First-principles data

Crystal & Space group & Case & Theory & Result & measured \\
\hline
ordered SrMo0.5W0.5O4 & No. 82 & fixed Ba2MoWO8 cell & HSE06@PBE & computed direct band gap 5.779 eV & - \\
ordered Si0.5Ge0.5 & No. 194 & uniaxial [11-20] strain of -1.2% & DFT (PBEsol) & c 12.86 angstrom; mass density 3.935 g/cm³; ⟨dNN⟩ 2.368 angstrom; shortest Ge–neighbor distance in the first coordination shell 2.393 angstrom; d_max from Ge to its first coordination shell 2.473 angstrom; mean transverse normal strain 0.245 % & - \\
F9Rb3V2 & No. 194 & - & r2SCAN meta-GGA & maximum site-projected spin moment 1.870 μB & - \\
As2Cd4S & No. 156 & - & MACE-MPA-0 (machine-learned potential) & cell volume per atom 30.6 A^3/atom & - \\
CrCuF9Sr2 & No. 4 & - & PBE+U & E_f -3.31 eV atom⁻¹ & - \\
Ga2GeSiO7 & Cm & - & DFT (PBEsol) & E_f -2.11 eV atom⁻¹ & - \\
IrNiSi2Ti2 & No. 11 & - & DFT-LDA & computed band gap 0.00 eV & - \\
GaP & No. 187 & - & GFN1-xTB (tight binding) & cell volume per atom 19.5 A^3/atom & GaP (F-43m): volume 20.24 Å³/atom (diffraction) \\
ordered InGa0.5Al0.5O3 & No. 146 & - & SevenNet-l3i5 (machine-learned potential) & E_f -1.96 eV atom⁻¹ & - \\
C15 HfW2 & Fd-3m & +1% uniaxial strain along [111] & PET-OMat-S (machine-learned potential) & energy relative to the unstrained structure 1.415 meV atom⁻¹; longitudinal stress in uniaxial tension (+) or compression (−) 2.464 GPa & - \\
Fe2MnNi8Pd & No. 99 & uniaxial [001] strain of +0.75% & DFT (PBE) & total magnetic moment per atom 1.19 μB/atom & - \\
ordered PbS0.5Se0.5 & No. 31 & fixed Sn2SSe cell & r2SCAN+rVV10 & computed band gap 0.00 eV & unstrained PbS0.5Se0.5 (alloy, Fm-3m): band gap 0.33 eV (300 K) \\